Computed values

DFT-r2SCAN gives tetragonal MnFe$_3$Si$_8$ [#123] a volume of 12.4 Å³/atom.
DFT-r2SCAN gives monoclinic Sc$_3$Pd$_4$Ga$_2$ [#12] a volume of 17.5 Å³/atom.
r²SCAN+rVV10 predicts that monoclinic K$_2$BaMgBr$_6$ [#14] has a volume of 33.5 Å³/atom.
r²SCAN+U predicts that VP2O7 [C2/c] has a volume of 12.1 Å³/atom. Experiment gives it a volume of 12.21 Å³/atom (diffraction).